rhombohedral ScLuO3 [No. 167] | MACE-MPA-0 (machine-learned potential) | V/N 14 Å³/atom
trigonal Sn2GeSeTe2 [No. 156], (0001) in-plane biaxial strain of +1% | PBEsol | V/N 28 Å³/atom
orthorhombic NiGe [No. 62] | PET-OMat-S (machine-learned potential) | V/N 14 Å³/atom [experimental value: volume 13.40 Å³/atom (diffraction)]
hexagonal SnGe [No. 194] | GFN1-xTB (tight binding) (remark: doubtful: it relaxed to a cell whose proportions differ from the given one's by over 8%) | V/N 21 Å³/atom
cubic Zr [No. 225] | r2SCAN | V/N 23 Å³/atom [experimental value: Zr (Im-3m): volume 23.72 Å³/atom (diffraction)]
rhombohedral TiFe3O6 [No. 146], (0001) in-plane biaxial strain of +2% | SevenNet-0 (machine-learned potential) | V/N 11 Å³/atom
2H-GaP | PBE | V/N 21 Å³/atom [experimental value: GaP (F-43m): volume 20.24 Å³/atom (diffraction)]
trigonal AlVC2 [No. 156], (0001) in-plane biaxial strain of +1% | PET-OMat-S (machine-learned potential) | V/N 11 Å³/atom